Relaxed structures from a DFT study of Pd on Nb's site in LiNbO3 (R3c)

They can include metastable forms and reference structures, such as a clean host or a free molecule. Learned potentials proposed many of the starting structures, and made any amorphous part.

A periodic cell (Li38Nb37O114Pd, charge +6, atomic moments summing to 0.9 μB), relaxed in r2SCAN with forces of up to 0.18 eV/Å left:
190
Lattice="7.7065 10.3818 4.6279 12.8441 -1.4831 -4.6279 -5.1376 11.8649 -4.6279" pbc="T T T"
O 8.092 9.16 -7.769
Li 10.153 8.936 -7.133
O 8.728 11.621 -7.078
O 5.45 10.403 -6.917
Li 7.702 13.559 -6.921
Nb 2.36 10.402 -6.455
Nb 10.313 6.058 -6.257
Pd 7.342 10.248 -6.279
Nb 10.258 14.848 -6.251
O 9.187 10.857 -6.03
O 4.531 10.316 -5.81
O 9.273 4.692 -5.362
O 4.409 7.466 -5.407
O 9.611 7.676 -5.433
O 6.741 8.701 -5.413
O -0.865 10.234 -5.373
O 1.976 11.892 -5.355
O 12.143 11.961 -5.365
O 4.094 13.503 -5.376
O 9.56 16.379 -5.351
O 11.837 17.932 -5.357
O 12.176 3.037 -5.337
O 6.801 5.77 -5.331
O 11.936 5.816 -5.319
O 1.629 9.053 -5.35
O 11.805 9.092 -5.313
O 9.215 13.516 -5.337
O 6.81 14.511 -5.348
O 11.944 14.685 -5.349
Li 10.314 3.153 -4.688
Li 2.531 7.399 -4.654
O 6.697 11.324 -4.704
Li 12.83 16.348 -4.67
Li 7.84 7.372 -4.619
Li 12.935 7.439 -4.637
Li 0.124 11.816 -4.62
Li 4.886 11.953 -4.639
Li 7.666 16.331 -4.62
Li 10.295 11.993 -4.545
Nb 10.074 0.229 -4.093
Nb 5.166 8.666 -4.071
Nb -2.274 13.385 -4.123
Nb 7.784 4.478 -3.954
Nb 12.787 13.378 -3.988
Nb 15.337 17.807 -3.953
Nb 12.858 4.494 -3.917
Nb 0.035 8.945 -3.922
Nb 2.555 13.391 -3.904
Nb 10.229 17.741 -3.922
Nb 10.352 8.778 -3.843
Nb 7.729 13.45 -3.836
O 6.133 10.541 -3.593
O 8.488 -0.116 -3.132
O 5.822 1.559 -3.067
O 8.745 3.089 -3.073
O 13.868 3.12 -3.058
O 3.271 6.038 -3.065
O 1.036 7.583 -3.063
O 8.598 8.721 -3.101
O 13.729 8.71 -3.069
O 3.562 8.867 -3.106
O 10.887 10.46 -3.136
O 3.634 11.998 -3.099
O 8.734 12.007 -3.064
O 13.811 11.998 -3.055
O 0.881 13.188 -3.054
O 13.687 17.564 -3.082
O 10.889 19.346 -3.092
O 3.572 3.098 -3.012
O 11.193 4.228 -3.034
O 6.059 4.313 -3.04
O 8.413 6.005 -3.037
O 13.53 6.015 -3.025
O 6.113 7.5 -3.023
O 11.249 7.451 -2.969
O -1.659 8.778 -3.046
O 0.687 10.489 -3.038
O 16.085 10.467 -3.036
O -1.595 11.979 -3.043
O 6.034 13.241 -3
O 11.168 13.205 -3.046
O 16.311 13.214 -3.019
O -1.9 14.876 -3.012
O 3.26 14.899 -3.013
O 8.421 14.908 -2.965
O 13.549 14.879 -3.029
O 6.156 16.441 -3.017
O 11.256 16.437 -3.018
O 1.007 16.465 -3.037
O 16.412 16.552 -3.02
O 3.477 17.628 -3.022
O 8.58 17.613 -3.006
O 11.009 1.409 -2.935
Li 12.775 10.358 -2.396
Li 12.604 18.936 -2.431
Li 7.696 1.512 -2.278
Li 0.045 5.95 -2.285
Li 5.123 5.97 -2.251
Li 15.424 5.953 -2.334
Li 2.614 10.429 -2.33
Li 7.78 10.375 -2.317
Li 0.027 14.872 -2.319
Li 5.137 14.908 -2.278
Li 15.484 14.886 -2.337
Li 7.623 19.249 -2.322
Li 10.298 5.867 -2.226
Li 10.278 14.856 -2.223
Nb 5.23 3.108 -1.703
Nb 15.265 11.905 -1.701
Nb 10.256 2.96 -1.61
Nb 7.746 7.423 -1.582
Nb 12.886 7.42 -1.557
Nb 17.949 7.406 -1.629
Nb 2.592 7.45 -1.624
Nb -0.015 11.882 -1.606
Nb 10.218 11.884 -1.623
Nb 5.108 12.001 -1.583
Nb 12.879 16.18 -1.647
Nb 2.581 16.333 -1.589
Nb 5.153 20.793 -1.601
Nb -0.039 2.934 -1.536
Nb 7.682 16.355 -1.539
O 1.922 9.008 -0.769
O 7.024 8.99 -0.781
O 12.162 8.983 -0.752
O 4.17 10.553 -0.783
O 6.811 11.684 -0.797
O 11.968 11.701 -0.784
O 1.661 20.563 -0.8
O 1.905 0.102 -0.68
O 4.277 1.586 -0.724
O 6.826 2.791 -0.727
O 4.45 4.511 -0.725
O 9.639 4.502 -0.711
O 1.58 6.122 -0.735
O 6.731 6.073 -0.725
O 11.873 6.067 -0.69
O 4.257 7.245 -0.75
O 9.395 7.245 -0.699
O 14.548 7.248 -0.72
O 17.38 8.978 -0.651
O 9.293 10.513 -0.729
O 14.446 10.52 -0.727
O 1.658 11.728 -0.725
O 17.093 11.816 -0.734
O 4.434 13.441 -0.658
O 9.596 13.401 -0.692
O 14.732 13.432 -0.723
O 11.846 14.933 -0.714
O 1.572 14.978 -0.726
O 6.701 14.977 -0.668
O 9.368 16.125 -0.689
O 4.245 16.161 -0.685
O 1.885 17.884 -0.716
O 7.014 17.906 -0.702
O 4.149 19.5 -0.657
O 1.645 2.755 -0.622
O 19.612 10.464 -0.527
Li 15.44 8.882 -0.101
Li 2.547 4.503 -0.001
Li 7.723 4.487 0.042
Li 5.131 8.93 -0.04
Li 10.27 8.904 0.025
Li 2.548 13.388 -0.012
Li 12.834 13.368 -0.021
Li 5.119 17.863 0.014
Li 7.695 13.343 0.055
Nb 12.762 10.491 0.624
Nb 10.292 5.942 0.741
Nb 5.145 5.954 0.719
Nb 2.562 10.41 0.684
Nb 7.675 10.391 0.696
Nb 5.158 14.899 0.779
Nb 10.253 14.854 0.755
O 3.467 5.757 1.599
O 5.813 7.503 1.572
O 10.936 7.505 1.611
O 13.747 9.012 1.566
O 3.559 9.059 1.581
O 8.693 9.07 1.604
O 6.011 10.227 1.567
O 11.156 10.254 1.577
O 8.328 11.944 1.607
O 5.824 16.441 1.648
O 6.115 13.497 1.666
O 8.629 14.639 1.676
Li 5.098 11.861 2.156
Li 10.217 11.901 2.157
Li 7.691 7.455 2.29
Li 7.754 10.277 4.376

A periodic cell (Li38Nb37O114Pd, charge -5), relaxed in r2SCAN:
190
Lattice="7.7065 10.3818 4.6279 12.8441 -1.4831 -4.6279 -5.1376 11.8649 -4.6279" pbc="T T T"
Li 7.703 10.381 -9.075
O 8.471 8.883 -7.794
O 6.024 10.473 -7.786
O 8.619 11.794 -7.79
Li 5.257 8.928 -6.908
Li 10.191 8.996 -6.915
Li 7.664 13.228 -6.909
Nb 10.259 5.939 -6.256
Nb 2.575 10.391 -6.255
Pd 7.706 10.386 -6.305
Nb 10.272 14.819 -6.256
O 12.152 3.018 -5.381
O 9.268 4.561 -5.378
O 6.779 5.749 -5.374
O 11.937 5.746 -5.381
O 1.565 9.036 -5.38
O -0.905 10.214 -5.38
O 1.875 11.938 -5.378
O 12.175 11.902 -5.376
O 4.149 13.5 -5.376
O 11.962 14.652 -5.378
O 9.604 16.371 -5.381
O 11.857 17.921 -5.38
O 4.349 7.431 -5.337
O 9.587 7.436 -5.331
O 6.574 8.833 -5.309
O 11.933 8.96 -5.337
O 4.207 10.224 -5.333
O 9.607 10.185 -5.306
O 6.915 12.14 -5.303
O 9.31 13.489 -5.333
O 6.822 14.766 -5.337
Li 10.28 2.974 -4.613
Li 2.548 7.445 -4.59
Li 7.695 7.421 -4.642
Li 12.824 7.392 -4.591
Li -0.005 11.855 -4.614
Li 5.137 11.871 -4.645
Li 10.276 11.858 -4.644
Li 7.736 16.319 -4.594
Li 12.829 16.321 -4.615
Nb 12.898 4.454 -3.964
Nb -0.032 8.849 -3.963
Nb 5.255 8.885 -4.005
Nb 10.219 9.011 -4.006
Nb 7.632 13.251 -4.002
Nb 10.24 17.847 -3.964
Nb 10.261 -0.002 -3.931
Nb 7.699 4.459 -3.943
Nb 2.574 13.349 -3.945
Nb 12.834 13.342 -3.944
Nb -2.57 13.362 -3.932
Nb 15.419 17.792 -3.933
O 8.553 -0.153 -3.062
O 5.843 1.55 -3.058
O 3.569 3.073 -3.065
O 8.683 3.1 -3.068
O 13.844 3.072 -3.058
O 6.016 4.28 -3.068
O 11.184 4.282 -3.082
O 8.387 5.985 -3.054
O 13.56 5.978 -3.057
O 0.957 7.514 -3.058
O -1.702 8.721 -3.059
O 0.676 10.419 -3.084
O 16.097 10.458 -3.065
O 3.552 11.991 -3.055
O 13.831 11.975 -3.069
O 0.905 13.176 -3.067
O 11.168 13.175 -3.055
O 16.28 13.19 -3.059
O -1.847 14.915 -3.061
O 3.259 14.894 -3.066
O 13.518 14.873 -3.066
O 0.982 16.41 -3.062
O 11.245 16.45 -3.082
O 16.402 16.389 -3.062
O 3.439 17.617 -3.069
O 8.587 17.658 -3.057
O 10.963 19.358 -3.058
O 10.959 1.57 -3.034
O 3.247 5.942 -3.015
O 6.089 7.495 -2.956
O 11.34 7.516 -3.048
O 3.397 8.668 -3.047
O 8.565 8.706 -3.029
O 13.775 8.746 -3.015
O 11.008 10.43 -2.955
O 5.815 10.47 -3.026
O -1.56 11.969 -3.036
O 8.721 11.971 -3.027
O 6.008 13.225 -2.952
O 8.366 14.971 -3.046
O 6.082 16.458 -3.017
O 13.707 17.611 -3.037
Li 7.702 10.383 -2.354
Li 7.72 1.502 -2.313
Li 0.011 5.921 -2.308
Li 5.13 5.919 -2.286
Li 10.284 5.955 -2.35
Li 15.413 5.951 -2.307
Li 2.575 10.363 -2.349
Li 12.854 10.387 -2.287
Li 0.003 14.811 -2.312
Li 5.124 14.842 -2.284
Li 10.248 14.834 -2.348
Li 15.386 14.838 -2.311
Li 7.684 19.275 -2.307
Nb 12.758 7.426 -1.669
Nb 2.613 7.485 -1.667
Nb 7.738 16.241 -1.667
Nb 0.016 2.966 -1.616
Nb 5.14 2.967 -1.628
Nb 10.327 2.979 -1.64
Nb 7.688 7.439 -1.63
Nb 17.971 7.435 -1.616
Nb -0.022 11.817 -1.642
Nb 10.26 11.841 -1.631
Nb 5.161 11.869 -1.632
Nb 15.406 11.872 -1.628
Nb 2.562 16.312 -1.629
Nb 12.806 16.358 -1.643
Nb 5.119 20.75 -1.615
O 1.893 0.058 -0.752
O 4.172 1.592 -0.775
O 1.707 2.824 -0.782
O 6.822 2.807 -0.751
O 9.582 4.53 -0.763
O 1.553 6.065 -0.761
O 14.515 7.218 -0.758
O 17.248 8.972 -0.783
O 19.548 10.518 -0.753
O 1.69 11.675 -0.762
O 17.08 11.723 -0.774
O 14.704 13.41 -0.751
O 1.58 14.936 -0.753
O 11.826 14.944 -0.762
O 1.851 17.834 -0.776
O 7.036 17.869 -0.763
O 4.149 19.348 -0.792
O 1.666 20.578 -0.753
O 4.454 4.512 -0.749
O 6.726 6.039 -0.72
O 11.856 6.039 -0.716
O 4.244 7.235 -0.72
O 9.375 7.249 -0.741
O 1.861 8.956 -0.715
O 7.007 8.963 -0.71
O 12.159 8.964 -0.72
O 4.15 10.503 -0.738
O 9.278 10.491 -0.711
O 14.41 10.508 -0.748
O 6.821 11.696 -0.711
O 11.952 11.712 -0.717
O 4.427 13.399 -0.716
O 9.581 13.4 -0.74
O 6.703 14.955 -0.719
O 4.241 16.131 -0.748
O 9.384 16.155 -0.712
Li 2.58 4.481 -0.021
Li 7.719 4.453 -0.015
Li 5.124 8.905 0.006
Li 10.272 8.891 0.006
Li 15.377 8.9 -0.02
Li 2.556 13.335 -0.013
Li 7.711 13.358 0.005
Li 12.831 13.366 -0.014
Li 5.151 17.772 -0.023
Nb 5.15 5.934 0.695
Nb 10.263 5.927 0.674
Nb 2.568 10.396 0.674
Nb 7.701 10.385 0.703
Nb 12.831 10.397 0.696
Nb 5.124 14.817 0.696
Nb 10.284 14.823 0.675
O 10.944 7.49 1.547
O 3.574 9.019 1.548
O 8.585 14.639 1.548
O 3.469 5.773 1.566
O 5.83 7.474 1.57
O 8.681 9.011 1.58
O 13.811 9.022 1.567
O 6.022 10.222 1.58
O 11.157 10.215 1.571
O 8.402 11.917 1.582
O 6.118 13.458 1.571
O 5.827 16.354 1.568
Li 7.699 7.402 2.324
Li 5.122 11.879 2.326
Li 10.287 11.869 2.326

A periodic cell (Li16Nb15O48Pd, charge +7, net moment 2 μB), relaxed in HSE06 with forces of up to 0.24 eV/Å left:
80
Lattice="-5.1376 -8.8986 0 -10.2753 0 0 -5.1376 -2.9662 -9.2559" pbc="T T T"
Nb -17.584 -10.276 -8.88
Nb -13.023 -10.182 -8.609
Nb -10.3 -5.959 -8.613
Nb -15.5 -5.935 -8.546
O -14.585 -10.512 -7.729
O -9.268 -7.214 -7.676
O -6.807 -6.258 -7.657
O -11.92 -6.223 -7.696
O -9.761 -4.398 -7.74
O -15.11 -4.224 -7.732
O -11.913 -2.796 -7.65
O -17.328 -8.926 -7.598
O -14.395 -7.135 -7.643
O -12.195 -8.986 -7.468
Li -8.01 -4.866 -7.177
Li -12.957 -4.53 -7.237
O -9.313 -10.759 -6.882
Li -15.352 -8.828 -6.868
Li -10.373 -8.587 -6.906
O -7.428 -3.085 -6.879
Nb -10.47 -2.928 -6.388
Nb -7.708 -7.624 -6.292
Nb -12.86 -7.343 -6.245
Pd -5.561 -3.221 -6.226
O -13.935 -2.587 -5.981
O -8.327 -3.093 -5.768
O -8.862 -8.772 -5.358
O -8.493 -5.984 -5.372
O -13.371 -5.713 -5.388
O -15.954 -10.358 -5.324
O -13.952 -8.558 -5.34
O -16.458 -7.67 -5.266
O -11.256 -7.699 -5.286
O -6.124 -4.717 -5.254
O -11.239 -4.202 -5.298
Li -10.392 -5.94 -5.117
Li -13.107 -10.131 -4.7
Li -15.19 -6.041 -4.604
O -6.085 -2.197 -4.558
Li -7.605 -10.245 -4.47
Nb -7.636 -4.905 -4.127
Nb -15.411 -8.87 -3.886
Nb -10.198 -8.705 -3.758
Nb -12.74 -4.558 -3.807
O -6.735 -2.814 -3.64
O -12.283 -2.89 -3.137
O -9.134 -1.286 -3.087
O -6.745 -9.134 -3.004
O -11.87 -9.04 -2.984
O -14.783 -7.363 -2.969
O -4.129 -4.722 -3.029
O -9.2 -4.457 -2.997
O -4.117 -1.221 -2.994
O -9.47 -7.268 -2.931
O -6.751 -5.9 -2.92
O -11.725 -5.814 -2.945
Li -12.852 -7.403 -2.601
Li -10.258 -2.767 -2.463
Li -7.615 -7.556 -2.258
Li -4.916 -2.998 -2.24
Nb -10.079 -5.638 -1.757
Nb -2.552 -1.488 -1.597
Nb -5.121 -6.001 -1.497
Nb -7.739 -1.329 -1.541
O -5.769 -4.42 -0.786
O -11.182 -1.777 -0.803
O -6.08 -1.738 -0.822
O -11.046 -7.234 -0.734
O -10.91 -4.407 -0.699
O -3.575 -2.782 -0.726
O -8.693 -2.665 -0.687
O -13.483 -8.771 -0.588
O -8.172 -8.834 -0.608
O -13.704 -6.164 -0.617
O -8.549 -5.998 -0.637
O -6.031 -7.263 -0.486
Li -10.279 -0.116 -0.22
Li -4.946 -0.162 -0.144
Li -2.622 -4.364 -0.026
Li -7.681 -4.236 -0.05

A periodic cell (Li16Nb15O48Pd, charge +6, net moment 1 μB), relaxed in HSE06 with forces of up to 0.14 eV/Å left:
80
Lattice="-5.1376 -8.8986 0 -10.2753 0 0 -5.1376 -2.9662 -9.2559" pbc="T T T"
Nb -17.594 -10.274 -8.848
Nb -13.023 -10.2 -8.612
Nb -10.299 -5.955 -8.616
Nb -15.485 -5.901 -8.539
O -9.753 -4.391 -7.756
O -14.592 -10.504 -7.739
O -9.263 -7.194 -7.658
O -11.917 -6.217 -7.697
O -6.803 -6.242 -7.667
O -15.092 -4.227 -7.725
O -17.343 -8.908 -7.597
O -14.39 -7.132 -7.641
O -11.916 -2.809 -7.641
O -12.194 -8.97 -7.502
Li -12.979 -4.53 -7.223
Li -8 -4.842 -7.135
O -9.274 -10.725 -6.878
Li -15.366 -8.816 -6.875
Li -10.36 -8.579 -6.908
O -7.428 -3.05 -6.894
Nb -10.463 -2.942 -6.383
Nb -7.707 -7.554 -6.257
Nb -12.856 -7.358 -6.241
Pd -5.571 -3.158 -6.209
O -13.948 -2.575 -5.962
O -8.359 -3.086 -5.808
O -8.839 -8.745 -5.357
O -13.376 -5.723 -5.387
O -15.96 -10.365 -5.331
O -13.923 -8.59 -5.341
O -16.424 -7.668 -5.282
O -11.244 -7.696 -5.299
O -8.418 -5.921 -5.343
O -6.093 -4.688 -5.278
O -11.223 -4.22 -5.295
Li -10.32 -5.949 -5.041
Li -13.079 -10.258 -4.706
O -6.166 -2.091 -4.65
Li -15.196 -6.036 -4.612
Li -7.609 -10.235 -4.48
Nb -7.571 -4.759 -4.072
Nb -15.402 -8.881 -3.89
Nb -10.23 -8.757 -3.779
Nb -12.744 -4.572 -3.809
O -6.752 -2.853 -3.587
O -12.279 -2.902 -3.144
O -9.162 -1.29 -3.075
O -6.741 -9.135 -3.012
O -11.88 -9.02 -2.955
O -14.786 -7.367 -2.971
O -4.122 -4.735 -3.019
O -9.234 -4.487 -3
O -4.101 -1.228 -2.994
O -9.519 -7.308 -2.948
O -6.741 -5.863 -2.915
O -11.746 -5.829 -2.935
Li -12.865 -7.414 -2.539
Li -5.032 -2.991 -2.371
Li -10.26 -2.784 -2.434
Li -7.644 -7.549 -2.308
Nb -10.092 -5.658 -1.755
Nb -2.567 -1.506 -1.604
Nb -7.722 -1.362 -1.574
Nb -5.125 -6.008 -1.493
O -5.775 -4.441 -0.761
O -11.184 -1.786 -0.809
O -6.071 -1.747 -0.817
O -11.061 -7.237 -0.712
O -8.545 -6.027 -0.656
O -10.903 -4.424 -0.695
O -3.575 -2.801 -0.736
O -8.691 -2.689 -0.704
O -13.457 -8.799 -0.608
O -8.183 -8.847 -0.616
O -13.712 -6.179 -0.608
O -6.026 -7.284 -0.491
Li -4.965 -0.158 -0.152
Li -10.253 -0.134 -0.236
Li -2.603 -4.369 -0.001
Li -7.691 -4.257 -0.027

A periodic cell (Li16Nb15O48Pd, charge +5, net moment 2 μB), relaxed in HSE06 with forces of up to 0.27 eV/Å left:
80
Lattice="-5.1376 -8.8986 0 -10.2753 0 0 -5.1376 -2.9662 -9.2559" pbc="T T T"
Li -12.653 -7.484 -9.228
Li -10.27 -2.989 -9.218
Nb -15.065 -5.946 -8.876
Nb -12.888 -10.362 -8.559
Nb -10.246 -5.917 -8.579
Nb -18.003 -10.336 -8.519
O -14.525 -4.329 -8.01
O -6.735 -2.988 -7.919
O -9.463 -10.515 -7.7
O -9.784 -4.366 -7.657
O -14.484 -10.627 -7.614
O -12.196 -8.959 -7.571
O -17.406 -8.803 -7.61
O -14.378 -7.184 -7.631
O -9.099 -7.111 -7.619
O -11.826 -6.281 -7.643
O -11.946 -2.745 -7.573
Li -10.288 -8.752 -7.124
Li -12.68 -4.578 -7.09
Li -15.421 -8.849 -6.956
O -6.351 -5.643 -7.032
Li -8.031 -4.237 -6.987
Pd -5.155 -3.139 -6.853
Nb -12.87 -7.448 -6.2
Nb -10.364 -2.908 -6.215
Nb -7.766 -7.495 -6.102
O -6.052 -4.794 -6.11
O -8.683 -3.282 -5.368
O -16.07 -10.328 -5.288
O -13.865 -8.737 -5.326
O -11.183 -7.744 -5.321
O -16.374 -7.643 -5.299
O -13.431 -5.859 -5.348
O -8.378 -5.912 -5.273
O -11.43 -4.225 -5.343
O -8.752 -8.782 -5.247
O -4.116 -2.671 -5.165
Li -10.349 -5.917 -5.133
O -5.231 -2.065 -5.135
Li -7.966 -1.574 -4.578
Li -15.335 -6.05 -4.515
Li -7.594 -10.284 -4.416
Nb -15.414 -8.877 -3.88
Nb -10.177 -8.709 -3.778
Nb -12.769 -4.598 -3.808
Nb -7.933 -4.484 -3.803
O -7.077 -2.929 -3.198
O -11.894 -9.12 -3.089
O -6.742 -5.704 -3.065
O -4.239 -4.675 -3.132
O -12.309 -2.941 -3.094
O -6.747 -9.134 -2.973
O -14.777 -7.356 -3.02
O -9.262 -1.311 -3.023
O -9.572 -7.291 -2.872
O -11.853 -5.838 -2.868
O -9.473 -4.574 -2.858
O -4.141 -1.221 -2.944
Li -10.41 -2.823 -2.557
Li -5.152 -3.008 -2.408
Li -12.923 -7.425 -2.26
Li -7.604 -7.41 -2.292
Nb -7.578 -1.383 -1.727
Nb -5.159 -5.91 -1.622
Nb -2.602 -1.488 -1.564
Nb -10.303 -5.918 -1.433
O -13.403 -8.86 -0.784
O -6.205 -7.189 -0.778
O -8.537 -2.923 -0.788
O -11.168 -1.816 -0.78
O -8.357 -8.876 -0.688
O -13.808 -6.175 -0.702
O -5.723 -4.387 -0.718
O -3.536 -2.825 -0.677
O -6.048 -1.71 -0.745
O -11.275 -7.245 -0.592
O -8.654 -6.099 -0.595
O -10.995 -4.428 -0.5
Li -15.453 -8.901 -0.392
Li -2.687 -4.522 -0.06

A periodic cell (Li16Nb15O48Pd, charge +4, net moment 1 μB), relaxed in HSE06 with forces of up to 0.11 eV/Å left:
80
Lattice="-5.1376 -8.8986 0 -10.2753 0 0 -5.1376 -2.9662 -9.2559" pbc="T T T"
Li -12.7 -7.44 -9.232
Li -10.278 -2.981 -9.222
Nb -15.179 -5.974 -8.757
Nb -12.878 -10.368 -8.562
Nb -10.239 -5.914 -8.577
Nb -18.029 -10.339 -8.498
O -14.543 -4.326 -7.986
O -6.746 -2.973 -7.915
O -9.438 -10.534 -7.668
O -9.743 -4.376 -7.654
O -14.485 -10.611 -7.624
O -12.176 -8.962 -7.577
O -17.398 -8.802 -7.619
O -14.355 -7.229 -7.635
O -9.116 -7.134 -7.64
O -11.823 -6.27 -7.641
O -11.922 -2.747 -7.589
O -6.461 -5.677 -7.176
Li -10.254 -8.767 -7.102
Li -12.686 -4.57 -7.102
Li -7.909 -4.342 -6.98
Li -15.426 -8.866 -6.947
Pd -5.203 -3.183 -6.815
Nb -12.855 -7.459 -6.207
Nb -10.331 -2.909 -6.225
Nb -7.726 -7.433 -6.142
O -6.048 -4.821 -6.09
O -13.397 -5.871 -5.352
O -11.419 -4.216 -5.351
O -8.67 -3.264 -5.36
O -16.052 -10.328 -5.298
O -13.846 -8.743 -5.319
O -8.726 -8.73 -5.263
O -11.174 -7.761 -5.325
O -16.357 -7.649 -5.307
O -8.406 -5.91 -5.263
O -4.132 -2.701 -5.161
Li -10.357 -5.926 -5.099
O -5.244 -2.081 -5.096
Li -15.354 -5.984 -4.644
Li -7.603 -10.267 -4.453
Li -7.949 -1.56 -4.538
Nb -15.412 -8.863 -3.884
Nb -10.172 -8.725 -3.791
Nb -12.762 -4.585 -3.817
Nb -7.92 -4.481 -3.822
O -7.087 -2.933 -3.159
O -11.875 -9.143 -3.075
O -6.736 -5.707 -3.075
O -4.229 -4.662 -3.137
O -12.288 -2.937 -3.094
O -6.746 -9.121 -2.982
O -14.767 -7.347 -3.032
O -9.263 -1.3 -3.015
O -4.122 -1.228 -2.963
O -9.583 -7.295 -2.879
O -11.844 -5.83 -2.885
O -9.45 -4.57 -2.859
Li -10.385 -2.823 -2.485
Li -5.153 -2.989 -2.416
Li -12.905 -7.432 -2.256
Li -7.614 -7.404 -2.296
Nb -7.618 -1.407 -1.686
Nb -5.16 -5.905 -1.634
Nb -2.597 -1.482 -1.565
Nb -10.301 -5.924 -1.438
O -13.408 -8.847 -0.773
O -6.197 -7.195 -0.788
O -11.193 -1.797 -0.777
O -8.365 -8.862 -0.703
O -13.81 -6.171 -0.709
O -5.737 -4.391 -0.726
O -8.623 -2.858 -0.72
O -3.553 -2.826 -0.699
O -6.063 -1.708 -0.729
O -11.27 -7.24 -0.606
O -8.649 -6.092 -0.606
O -11.017 -4.427 -0.51
Li -15.446 -8.914 -0.347
Li -2.703 -4.52 -0.066

A periodic cell (Li16Nb15O48Pd, charge +3, net moment 2 μB), relaxed in HSE06 with forces of up to 0.29 eV/Å left:
80
Lattice="-5.1376 -8.8986 0 -10.2753 0 0 -5.1376 -2.9662 -9.2559" pbc="T T T"
Li -7.755 -7.402 -9.235
Li -12.814 -7.346 -9.241
Li -10.185 -3.07 -9.248
Nb -17.697 -10.368 -8.722
Nb -10.279 -5.944 -8.553
Nb -12.864 -10.386 -8.511
Nb -15.426 -5.928 -8.546
O -14.397 -7.221 -7.651
O -9.242 -7.219 -7.652
O -11.914 -6.206 -7.67
O -6.763 -6.139 -7.653
O -14.815 -4.357 -7.671
O -9.693 -4.421 -7.657
O -6.845 -2.951 -7.693
O -11.796 -2.818 -7.704
O -14.49 -10.591 -7.646
O -17.347 -8.884 -7.648
O -12.164 -8.95 -7.561
O -9.089 -10.655 -7.12
Li -7.858 -4.518 -7.034
Li -12.832 -4.448 -7.048
Li -15.389 -8.89 -6.904
Li -10.255 -8.696 -6.88
Pd -5.314 -3.009 -6.473
Nb -12.872 -7.395 -6.227
Nb -7.68 -7.415 -6.23
Nb -10.311 -2.961 -6.214
O -13.77 -2.467 -6.006
O -13.457 -5.818 -5.355
O -8.264 -5.835 -5.36
O -11.129 -10.497 -5.343
O -16.039 -10.336 -5.34
O -13.87 -8.687 -5.336
O -8.768 -8.634 -5.324
O -11.229 -7.665 -5.321
O -16.345 -7.64 -5.336
O -6.055 -4.364 -5.324
O -11.373 -4.251 -5.326
O -8.681 -3.229 -5.332
Li -10.221 -5.936 -4.806
Li -7.686 -10.24 -4.573
Li -15.344 -6.002 -4.6
Li -7.854 -1.504 -4.613
Nb -15.424 -8.895 -3.902
Nb -7.756 -4.453 -3.877
Nb -10.259 -8.806 -3.849
Nb -12.761 -4.604 -3.814
O -4.211 -4.681 -3.086
O -12.281 -2.947 -3.111
O -7.076 -2.93 -3.061
O -4.168 -1.321 -3.09
O -11.906 -9.108 -3.017
O -6.788 -9.133 -3.045
O -14.797 -7.369 -3.012
O -9.597 -7.346 -2.978
O -6.742 -5.738 -3.003
O -9.414 -4.641 -3.001
O -9.268 -1.293 -3.021
O -11.857 -5.863 -2.902
Li -12.907 -7.503 -2.409
Li -5.135 -2.996 -2.358
Li -10.328 -2.864 -2.367
Li -7.653 -7.466 -2.328
Nb -5.151 -5.949 -1.569
Nb -10.156 -5.841 -1.581
Nb -7.698 -1.481 -1.589
Nb -2.613 -1.504 -1.621
O -11.234 -1.775 -0.781
O -13.476 -8.851 -0.678
O -8.329 -8.869 -0.737
O -11.156 -7.299 -0.699
O -6.127 -7.263 -0.687
O -8.599 -6.103 -0.651
O -10.931 -4.453 -0.657
O -5.771 -4.425 -0.72
O -8.721 -2.778 -0.708
O -3.601 -2.81 -0.734
O -6.079 -1.714 -0.718
O -13.807 -6.204 -0.622
Li -15.455 -8.994 -0.313

A periodic cell (Li16Nb15O48Pd, charge +2, net moment 3 μB), relaxed in HSE06 with forces of up to 0.31 eV/Å left:
80
Lattice="-5.1376 -8.8986 0 -10.2753 0 0 -5.1376 -2.9662 -9.2559" pbc="T T T"
Nb -10.271 -5.93 -8.573
Nb -17.99 -10.374 -8.539
Nb -12.84 -10.39 -8.539
Nb -15.4 -5.922 -8.541
O -14.477 -10.624 -7.655
O -9.423 -10.558 -7.67
O -17.366 -8.853 -7.651
O -14.394 -7.229 -7.655
O -9.225 -7.196 -7.674
O -11.894 -6.22 -7.679
O -14.706 -4.368 -7.658
O -9.708 -4.394 -7.671
O -6.702 -2.882 -7.66
O -12.183 -8.931 -7.613
O -6.727 -6.095 -7.619
O -11.915 -2.782 -7.617
Li -10.221 -8.793 -7.044
Li -12.77 -4.549 -7.036
Li -7.822 -4.459 -7.03
Li -15.409 -8.898 -6.945
Pd -5.137 -2.966 -6.475
Nb -12.851 -7.432 -6.227
Nb -7.687 -7.408 -6.229
Nb -10.291 -2.947 -6.227
O -8.741 -8.686 -5.356
O -13.431 -5.887 -5.355
O -8.282 -5.841 -5.356
O -11.357 -4.251 -5.357
O -11.023 -10.473 -5.344
O -16.043 -10.332 -5.349
O -13.86 -8.725 -5.35
O -11.199 -7.702 -5.345
O -16.347 -7.636 -5.339
O -5.97 -4.31 -5.34
O -8.664 -3.225 -5.349
O -13.833 -3.013 -5.338
Li -10.272 -5.926 -4.692
Li -7.687 -10.276 -4.623
Li -15.331 -5.993 -4.624
Li -7.802 -1.517 -4.621
Nb -15.41 -8.896 -3.901
Nb -10.239 -8.819 -3.872
Nb -12.791 -4.513 -3.87
Nb -7.793 -4.46 -3.868
O -4.216 -4.662 -3.095
O -7.062 -2.925 -3.09
O -4.137 -1.324 -3.092
O -11.886 -9.115 -3.045
O -6.778 -9.124 -3.04
O -14.781 -7.371 -3.033
O -9.607 -7.352 -2.974
O -11.838 -5.802 -2.977
O -6.726 -5.744 -3.04
O -9.386 -4.649 -2.979
O -12.215 -2.954 -3.036
O -9.266 -1.312 -3.038
Li -5.135 -2.969 -2.367
Li -12.865 -7.446 -2.312
Li -7.666 -7.428 -2.318
Li -10.281 -2.93 -2.315
Nb -5.153 -5.926 -1.608
Nb -7.699 -1.469 -1.609
Nb -2.565 -1.494 -1.607
Nb -10.279 -5.93 -1.519
O -8.329 -8.875 -0.712
O -13.464 -8.847 -0.736
O -11.279 -7.25 -0.662
O -6.162 -7.234 -0.734
O -13.805 -6.149 -0.702
O -10.919 -4.413 -0.657
O -5.774 -4.405 -0.739
O -8.708 -2.774 -0.715
O -3.58 -2.796 -0.739
O -11.212 -1.712 -0.726
O -6.073 -1.698 -0.728
O -8.645 -6.138 -0.647
Li -15.41 -8.889 -0.128
Li -7.691 -4.417 -0.013
Li -2.598 -4.445 -0.011
Li -5.124 -0.023 -0.013
